According to MACE-MPA-0+D3(BJ) (machine-learned potential), HfZrTi2S8 in P3m1 (remark: without LO-TO splitting) has a highest phonon wavenumber at q = 0 (without LO–TO splitting) of 347 cm^-1.
According to PBEsol, Ge2Si3C3 in P3m1 (remark: without LO-TO splitting) has a highest phonon wavenumber at q = 0 (without LO–TO splitting) of 799 cm^-1.
According to r2SCAN, ScMo5 in C2/m, #12 (at a pressure of 12 GPa) (remark: without LO-TO splitting) has a highest phonon wavenumber at q = 0 (without LO–TO splitting) of 317 cm^-1.
According to PBEsol, CsRb3K2Tl2Te4 in Pm, #6 (remark: without LO-TO splitting) has a highest phonon wavenumber at q = 0 (without LO–TO splitting) of 120 cm^-1.
According to PET-OMat-S (machine-learned potential), HgCdSn2Sb4 in I-4, #82 (remark: without LO-TO splitting) has a highest phonon wavenumber at q = 0 (without LO–TO splitting) of 166 cm^-1.
According to PBEsol, Mg2CuGaSe4 in I-42m, #121 (uniaxial strain ∥ [110]: +0.8%) (remark: without LO-TO splitting) has a highest phonon wavenumber at q = 0 (without LO–TO splitting) of 299 cm^-1.
According to rev-vdW-DF2, AsOCl (arsenic oxychloride) in P4/nmm, #129 (remark: without LO-TO splitting) has a highest phonon wavenumber at q = 0 (without LO–TO splitting) of 514 cm^-1.
According to PET-OMAD-S (machine-learned potential), GePb2Te3 in P-3m1, #164 (at a pressure of 4 GPa) (remark: without LO-TO splitting) has a highest phonon wavenumber at q = 0 (without LO–TO splitting) of 155 cm^-1.
At the PBEsol level, GaAlB3N5 in R3m, #160 ((0001)-plane biaxial strain: +1.5%, cell clamped out of plane) (remark: without LO-TO splitting) shows a highest phonon wavenumber at q = 0 (without LO–TO splitting) of 1201 cm^-1.
At the PBEsol level, Cd2HgZn2S5 in R3m, #160 (remark: without LO-TO splitting) shows a highest phonon wavenumber at q = 0 (without LO–TO splitting) of 330 cm^-1.
According to PET-MAD-S 1.6 (machine-learned potential), HfTiCN in Pmn2_1, #31 (remark: without LO-TO splitting) has a highest phonon wavenumber at q = 0 (without LO–TO splitting) of 682 cm^-1.
According to PBEsol, La4Pd3O8 in I4/mmm (remark: without LO-TO splitting) has a highest phonon wavenumber at q = 0 (without LO–TO splitting) of 600 cm^-1.
As measured, unstrained InNbO4 (P2/c) has a highest zone-centre phonon of 817 cm⁻¹ (powder, Raman spectroscopy). At the r2SCAN level, InNbO4 (indium niobate) in C2/m, #12 (constrained to the GaNbO4 lattice) (remark: without LO-TO splitting) shows a highest phonon wavenumber at q = 0 (without LO–TO splitting) of 1025 cm^-1.
According to optB88-vdW, L12-ordered AgCu3 (remark: without LO-TO splitting) has a highest phonon wavenumber at q = 0 (without LO–TO splitting) of 208 cm^-1.
At the HSE06 level, A15 Ti3Ir in Pm-3n, #223 (biaxial ε∥ = +3.6%, (001) plane) (remark: without LO-TO splitting) shows a highest phonon wavenumber at q = 0 (without LO–TO splitting) of 367 cm^-1.
At the PET-OMat-S (machine-learned potential) level, ordered Ga0.6Al0.4N in I-4m2, #119 (remark: without LO-TO splitting) shows a highest phonon wavenumber at q = 0 (without LO–TO splitting) of 761 cm^-1.
At the PBEsol level, triclinic CaGe2O5 (biaxial ε∥ = +1%, (100) plane) (remark: without LO-TO splitting) shows a highest phonon wavenumber at q = 0 (without LO–TO splitting) of 823 cm^-1.
At the r2SCAN level, MgYPdAu in F-43m, #216 (remark: without LO-TO splitting) shows a highest phonon wavenumber at q = 0 (without LO–TO splitting) of 221 cm^-1.
At the PBEsol level, Pd5Pb7 in I4mm, #107 (remark: without LO-TO splitting) shows a highest phonon wavenumber at q = 0 (without LO–TO splitting) of 159 cm^-1.
According to PBEsol, YAl2GaN4 in Pmm2, #25 (remark: without LO-TO splitting) has a highest phonon wavenumber at q = 0 (without LO–TO splitting) of 699 cm^-1.
At the rVV10 level, Sn3ZnO4 in Amm2, #38 (biaxial ε∥ = -1%, (001) plane) (remark: without LO-TO splitting) shows a highest phonon wavenumber at q = 0 (without LO–TO splitting) of 496 cm^-1.
According to WC, Hf3Bi in Pm-3n, #223 (remark: without LO-TO splitting) has a highest phonon wavenumber at q = 0 (without LO–TO splitting) of 192 cm^-1.
When Si0.5Ge0.5 (diamond-type random alloy, Fd-3m) is measured, the highest zone-centre phonon is 490 cm⁻¹ (film, 300 K, Raman scattering). At the r2SCAN level, zinc-blende Si0.5Ge0.5 ([001], [110] shear strain component = +1.2%) (remark: without LO-TO splitting) shows a highest phonon wavenumber at q = 0 (without LO–TO splitting) of 418 cm^-1.
According to PBEsol, YRhInAl4 in P4/mmm, #123 (remark: without LO-TO splitting) has a highest phonon wavenumber at q = 0 (without LO–TO splitting) of 367 cm^-1.